formula & symmetry & system & expt. & theory & remark & result \\
\hline
Mg2Sc2MoWO8 & C2/m & at 15 GPa & - & HISS & not the ground state & theoretical E$_g$^dir 2.602 eV; largest on-site spin moment 1.720 μB \\
MgCuZn$_2$O$_4$ & Pmm2 & - & - & B1WC & - & largest on-site spin moment 0.664 μB \\
PbCaF$_4$ & I4$_1$/amd & - & - & HSE06 & - & heat of formation -3.2 eV atom⁻¹ \\
Na$_2$PbHgCl$_6$ & R3 & uniaxial strain ε = -0.75% along [1-100] & - & HSE06 & - & theoretical E$_g$^dir 3.763 eV \\
hexagonal gallium monophosphide & - & (11-20) in-plane biaxial strain of -1.5% & unstrained GaP (F-43m): volume = 20.24 Å³/atom (diffraction) & rMS-RPBEl & doubtful: the cell may not be fully relaxed & V/N 20 Å3/atom \\
Nb$_2$Ni$_4$Al$_3$Ge$_3$ & I4/mmm & external pressure of 5 GPa & - & r2SCAN & - & V/N 13 Å3/atom \\
Ta3Nb3CN2 & P3m1 & - & - & LDA (VWN) & - & density of states N(E) averaged over approximately E$_F$ ± 0.2 eV 0.418 states/eV per atom \\
AgC2N3 & Pnma & - & volume = 14.53 Å³/atom (diffraction) & r2SCAN & - & V/N 15 Å3/atom \\
BeHg$_2$Zn$_2$Te$_5$ & R3m & - & - & PET-MAD-S 1.6 (machine-learned potential) & - & elastic tensor component C$_{44}$ 18.30 GPa; ν$_H$ 0.307; polycrystalline longitudinal sound velocity 3.285 km/s; transverse sound velocity v$_t$ of the polycrystalline aggregate 1.732 km/s; elastic Debye temperature θ$_D$ 185.5 K \\
Nb$_2$PtSi$_2$ & Immm & - & - & HSE06 & - & theoretical band-gap energy 0.0 eV \\
WMo$_2$S$_2$Se$_4$ & Cm & uniaxial strain ε = -1.2% along [010] & - & r2SCAN+D3(BJ) & - & V/N 20 Å3/atom \\
Li$_3$AlGa$_2$O$_6$ & C2/m & - & - & CAM-B3LYP & - & theoretical band-gap energy 9.9 eV \\
CuSiSO2 & Pmc21 & - & - & r2SCAN+D3(BJ) & - & V/N 14 Å3/atom \\
η-Mn3N2 & I4/mmm & -1.6% uniaxial strain along [001] & - & PBEsol & - & V/N 9 Å3/atom \\
LaYAuZn & P4mm & - & - & N12 & - & V/N 24 Å3/atom \\
Sr$_2$MnO$_2$F$_2$ & I4/mmm & constrained to the Sr$_2$CuO$_2$F$_2$ lattice & - & HSE06 & doubtful: the cells may be in different spin or electronic states, so their differences needn't come from the stated change & lowest Γ-point phonon frequency excluding acoustic modes (imaginary reported as negative) 126.7 cm-1 \\